Calculated properties

| crystal | symmetry | functional | remark | result | experimental value |
|---|---|---|---|---|---|
| orthorhombic NbVTi$_{2}$Si$_{4}$ | Pmmm, orthorhombic | r²SCAN | - | calculated density 5.086 g/cc; nearest-neighbor distance averaged over all atoms 2.546 angstrom; lattice constant a 3.503 angstrom; unit-cell edge length b 4.373 angstrom; cell parameter along the c axis 7.501 angstrom; mean bond length between the V site and its 12 nearest neighbours 2.723 angstrom | - |
| lonsdaleite (C) | P63/mmc | LDA | - | calculated density 3.592 g/cc; nearest-neighbor distance averaged over all atoms 1.528 angstrom; lattice constant a 2.488 angstrom; cell parameter along the c axis 4.144 angstrom; mean bond length between the C site and its 4 nearest neighbours 1.534 angstrom | a = 2.49, c = 4.144 Å (diffraction); C (fcc): density 3.515 g/cm³ |
| rhombohedral CrVCN | R3m, rhombohedral | PBE | - | calculated density 6.044 g/cc; nearest-neighbor distance averaged over all atoms 2.034 angstrom; lattice constant a 2.946 angstrom; cell parameter along the c axis 14.14 angstrom; mean bond length between the V site and its 6 nearest neighbours 2.073 angstrom | - |
| monoclinic ordered PtGe$_{0.5}$Si$_{0.5}$ | P2$_{1}$/m, monoclinic | PBE | - | calculated density 12.60 g/cc; nearest-neighbor distance averaged over all atoms 2.463 angstrom; lattice constant a 5.737 angstrom; unit-cell edge length b 3.683 angstrom; cell parameter along the c axis 6.121 angstrom; β (conventional cell) 90.29 ° | - |
| tetragonal FeNiB$_{2}$ | I$\bar{4}$m2, tetragonal | PBEsol | - | calculated density 7.256 g/cc; nearest-neighbor distance averaged over all atoms 1.939 angstrom; lattice constant a 2.926 angstrom; cell parameter along the c axis 14.55 angstrom; mean bond length between the Ni site and its 7 nearest neighbours 2.152 angstrom | - |
| BiTaSe4 | Cmmm | PBE | - | calculated density 6.778 g/cc; nearest-neighbor distance averaged over all atoms 2.629 angstrom; lattice constant a 9.358 angstrom; unit-cell edge length b 9.530 angstrom; cell parameter along the c axis 3.878 angstrom; mean distance between the Se site and its first-shell neighbors 2.590 angstrom | - |
| rhombohedral CSi$_{3}$ | R3m, rhombohedral | PBE | - | calculated density 2.683 g/cc; nearest-neighbor distance averaged over all atoms 2.035 angstrom; lattice constant a 3.411 angstrom; cell parameter along the c axis 17.74 angstrom; mean bond length between the C site and its 4 nearest neighbours 2.015 angstrom | - |
| Sr2TiSnO6 | P4/mmm | PBE | - | calculated density 5.572 g/cc; nearest-neighbor distance averaged over all atoms 2.143 angstrom; lattice constant a 4.033 angstrom; cell parameter along the c axis 8.022 angstrom; mean bond length between the Ti site and its 6 nearest neighbours 1.987 angstrom | - |
| trigonal WNbS$_{2}$Se$_{2}$ | P3m1, trigonal | PBE+D3(BJ) | - | calculated density 7.175 g/cc; nearest-neighbor distance averaged over all atoms 2.478 angstrom; lattice constant a 3.286 angstrom; cell parameter along the c axis 12.34 angstrom; mean bond length between the Nb site and its 6 nearest neighbours 2.514 angstrom | - |
| ZrTa5CN5 | P3m1 | r²SCAN | - | calculated density 13.63 g/cc; nearest-neighbor distance averaged over all atoms 2.200 angstrom; lattice constant a 3.006 angstrom; cell parameter along the c axis 16.78 angstrom; mean bond length between the Ta site and its 6 nearest neighbours 2.218 angstrom | - |
| L12 Pt$_{3}$Fe | - | LDA | not the ground state | calculated density 18.91 g/cc; nearest-neighbor distance averaged over all atoms 2.710 angstrom; lattice constant a 3.832 angstrom; mean bond length between the Pt site and its 12 nearest neighbours 2.710 angstrom | density 18.41 g/cm³ (isoferroplatinum, calculated from X-ray cell), a = 3.86 Å (L1_2 cubic) |
| cubic RuMo$_{2}$Al | Fm$\bar{3}$m, cubic | PBEsol | - | calculated density 9.062 g/cc; nearest-neighbor distance averaged over all atoms 2.670 angstrom; lattice constant a 6.167 angstrom; mean bond length between the Mo site and its 8 nearest neighbours 2.670 angstrom | - |
| Ruddlesden–Popper Ba$_{3}$Zr$_{2}$O$_{7}$ | - | r²SCAN | - | calculated density 6.076 g/cc; nearest-neighbor distance averaged over all atoms 2.264 angstrom; lattice constant a 4.203 angstrom; cell parameter along the c axis 21.85 angstrom; mean distance between the O site and its first-shell neighbors 2.104 angstrom | - |
| monoclinic HfZrRe$_{2}$Si$_{2}$ | Pm, monoclinic | PBE | - | calculated density 12.06 g/cc; nearest-neighbor distance averaged over all atoms 2.589 angstrom; lattice constant a 6.974 angstrom; unit-cell edge length b 6.837 angstrom; cell parameter along the c axis 6.979 angstrom; β (conventional cell) 119.9 ° | - |
| monoclinic Zr$_{3}$Ge$_{2}$SiN$_{8}$ | Pm, monoclinic | r²SCAN | - | calculated density 4.614 g/cc; nearest-neighbor distance averaged over all atoms 1.876 angstrom; lattice constant a 8.344 angstrom; unit-cell edge length b 3.231 angstrom; cell parameter along the c axis 8.345 angstrom; β (conventional cell) 116.6 ° | - |
| cubic Au$_{3}$In | Pm$\bar{3}$m, cubic | PBEsol | - | calculated density 16.34 g/cc; nearest-neighbor distance averaged over all atoms 2.938 angstrom; lattice constant a 4.155 angstrom; mean bond length between the Au site and its 12 nearest neighbours 2.938 angstrom | - |